{"compound": "WPd8", "space_group": "I4/mmm", "system": "(110) surface, 11.6 Å film", "method": "SG4", "calculated band gap [eV]": 0.00}
{"compound": "Ba2EuReO6(110) slab", "space_group": "No. 225", "system": "8.9 Å thick", "method": "DFT-PBEsol", "remark": "not the ground state", "calculated band gap [eV]": 0.00}
{"compound": "InTe", "space_group": "No. 166", "system": "sheet, 3-layer", "method": "r2SCAN+D3(BJ)", "calculated band gap [eV]": 1.06, "lab value": "InTe (P63/mmc): band gap = 1.8 eV (film, 2 layers, scanning tunnelling spectroscopy)"}
{"compound": "Fr2KAlCl6", "space_group": "No. 225", "method": "N12-SX", "calculated band gap [eV]": 6.11}
{"compound": "NbSi(001) slab", "space_group": "No. 198", "system": "7.5 Å thick", "method": "WC", "calculated band gap [eV]": 0.00}
{"compound": "Mg2InBi(100) slab", "space_group": "No. 59", "system": "8.0 Å thick", "method": "rev-vdW-DF2", "calculated band gap [eV]": 0.00}
{"compound": "VWMoGe6(100) slab", "space_group": "No. 42", "system": "4.6 Å thick", "method": "r2SCAN+rVV10", "calculated band gap [eV]": 0.00}
{"compound": "CsRbPdSe2(100) slab", "space_group": "No. 44", "system": "15.3 Å thick", "method": "hybrid DFT (HSE06)", "calculated band gap [eV]": 0.42}
{"compound": "Fe2Co3Ni2(100) slab", "space_group": "No. 12", "system": "3.8 Å thick", "method": "PBEsol+DMFT", "calculated band gap [eV]": 0.00}
{"compound": "CuAu-type LiBi", "method": "vdW-DF-C09", "calculated band gap [eV]": 0.00, "lab value": "band gap = 0 eV (a metal, no gap)"}
{"compound": "Mg3PtAu2", "space_group": "No. 123", "method": "DFT-PBEsol", "calculated band gap [eV]": 0.00}
{"compound": "Ru2ZnAl3", "space_group": "No. 123", "method": "HISS+SOC", "calculated band gap [eV]": 0.00}
{"compound": "ScAlO3(010) slab", "space_group": "No. 11", "system": "9.7 Å thick", "method": "HSE12s", "calculated band gap [eV]": 5.12}
{"compound": "MnAuAg(100) slab", "space_group": "No. 107", "system": "5.0 Å thick", "method": "hybrid DFT (HSE06)", "calculated band gap [eV]": 0.00}
{"compound": "Heusler MnRu2Ga", "space_group": "Fm-3m", "system": "(110) surface, 4.2 Å film", "method": "DFT-PBEsol", "remark": "not the ground state", "calculated band gap [eV]": 0.00}
{"compound": "TiCo6Si6(10-11) slab", "space_group": "No. 191", "system": "3.6 Å thick", "method": "PBEsol+DMFT", "calculated band gap [eV]": 0.00}
{"compound": "clinopyroxene NaFeGe2O6", "method": "hybrid DFT (HSE06)", "remark": "not the ground state", "calculated band gap [eV]": 3.92}
{"compound": "Ba3GeO", "space_group": "Pnma", "system": "(001) surface, 11.2 Å film", "method": "hybrid DFT (HSE06)", "calculated band gap [eV]": 0.30, "lab value": "Ba3GeO (Pnma): optical gap = 0.58 eV (at an unstated temperature, by diffuse reflectance, on a polycrystal)"}
{"compound": "Sc5AsTe5(100) slab", "space_group": "No. 12", "system": "18.1 Å thick", "method": "DFT (LDA)", "calculated band gap [eV]": 0.00}
{"compound": "LuCuIn", "space_group": "P-62m", "system": "(10-10) surface, 6.3 Å film", "method": "hybrid DFT (HSE06)", "calculated band gap [eV]": 0.00}
{"compound": "LaBiO4", "space_group": "No. 15", "method": "HSE12", "calculated band gap [eV]": 3.13}
{"compound": "LaIrGeN(100) slab", "space_group": "No. 129", "system": "10.1 Å thick", "method": "DFT-PBEsol", "calculated band gap [eV]": 0.00}
{"compound": "Mg2SiO4(001) slab", "space_group": "No. 70", "system": "13.5 Å thick", "method": "hybrid DFT (HSE06)", "calculated band gap [eV]": 5.13, "lab value": "bulk Mg2SiO4 (forsterite, Pnma): optical gap = 7.5 eV (single crystal, onset of absorption, possibly excitonic, band gap may be higher, optical transmission)"}
{"compound": "YMoN3", "space_group": "No. 11", "method": "hybrid DFT (HSE06)", "calculated band gap [eV]": 2.27}
{"compound": "Y2C3N6", "space_group": "No. 167", "method": "DFT (r2SCAN)", "calculated band gap [eV]": 4.41}
{"compound": "Ga2AlSb3(100) slab", "space_group": "No. 36", "system": "19.4 Å thick", "method": "hybrid DFT (HSE06)", "calculated band gap [eV]": 1.30}
{"compound": "NaInSe2(11-20) slab", "space_group": "No. 166", "system": "4.0 Å thick", "method": "PBE0@PBE", "calculated band gap [eV]": 3.72}
{"compound": "NbWMo2(110) slab", "space_group": "No. 216", "system": "9.0 Å thick", "method": "r2SCAN+SOC", "calculated band gap [eV]": 0.00}
{"compound": "MgGa2GeN4", "space_group": "No. 38", "method": "mBJ", "calculated band gap [eV]": 1.48}
{"compound": "Ta3NbV(100) slab", "space_group": "No. 12", "system": "13.2 Å thick", "method": "hybrid DFT (HSE06)", "calculated band gap [eV]": 0.00}
{"compound": "GeTe(100) slab", "space_group": "No. 83", "system": "11.1 Å thick", "method": "HISS", "calculated band gap [eV]": 0.80, "lab value": "bulk GeTe (R3m): optical gap = 0.8 eV (crystalline, approximate absorption edge, probably Burstein-shifted above the true gap)"}
{"compound": "ordered K0.5Na0.5HgBr3", "space_group": "No. 148", "method": "hybrid DFT (HSE06)", "calculated band gap [eV]": 3.22}